Simulation summary

Compound	Symmetry	Case	Functional	Remark	Computed band gap [eV]	measured
thorium oxyselenide (ThOSe)	P4/nmm	-	HSE06+D3	-	1.39	band gap = 1.65 eV (single crystal, single-crystal optical absorption)
TlSe-type thallium indium diselenide	-	r2SCAN+rVV10 optimized structure	G₀W₀@r²SCAN	-	1.55	band gap = 1.12 eV (thermal gap from electrical transport)
Sm4GaSbS9	Aea2	single point on the r2SCAN geometry	DD-RSH-CAM	4f levels left out	3.32	band gap = 2.23 eV (orthorhombic)
CsYZnSe3	Cmcm	-	B3LYP	-	3.41	band gap = 2.29 eV ((001) face, optical)